K3As (P63/mmc): theory against experiment

Formation energy. Experiment gives -190 kJ/mol, or -0.48 eV/atom (formation enthalpy, 298 K, thermochemical tables) and -186.2 kJ/mol, or -0.4825 eV/atom (formation enthalpy, 298 K). Calculations give -0.321 eV/atom with DFT (PBEsol), -0.373 eV/atom with PET-OMAD-S+D3(BJ) (machine-learned potential), -0.443 eV/atom with HSE06+D3, -0.464 eV/atom with DFT (r2SCAN), -0.388 eV/atom with vdW-DF3-opt2, -0.356 eV/atom with vdW-DF-cx and -0.469 eV/atom with r2SCAN+rVV10.

Volume. In the lab it is 36.99 Å³/atom (diffraction). Calculations give 38.71 Å³/atom with PET-OMat-S (machine-learned potential), 33.95 Å³/atom with DFT-LDA, 33.55 Å³/atom with PET-OMAD-S+D3(BJ) (machine-learned potential), 36.77 Å³/atom with vdW-DF-cx, 34.21 Å³/atom with HSE06+D3, 36.49 Å³/atom with PET-OMAD-S (machine-learned potential), 36.41 Å³/atom with vdW-DF3-opt2, 36.55 Å³/atom with DFT (PBEsol), 36.36 Å³/atom with r2SCAN+rVV10 and 37.18 Å³/atom with DFT (r2SCAN).

Density. In the lab it is 2.14 g/cm³. Calculations give 2.33 g/cm³ with HSE06+D3, 2.183 g/cm³ with DFT (PBEsol), 2.341 g/cm³ with DFT-LDA, 2.17 g/cm³ with vdW-DF-cx, 2.19 g/cm³ with r2SCAN+rVV10, 2.15 g/cm³ with DFT (r2SCAN) and 2.19 g/cm³ with vdW-DF3-opt2.

Lattice constant a. Experiment gives 5.794 Å (hexagonal). Calculations give 5.626 Å with DFT-LDA and 5.755 Å with DFT (PBEsol).

Lattice constant c. Experiment gives 10.22 Å (D0_18), 10.242 Å (hexagonal) and 10.222 Å (Na3As type). Calculations give 9.952 Å with DFT-LDA and 10.19 Å with DFT (PBEsol).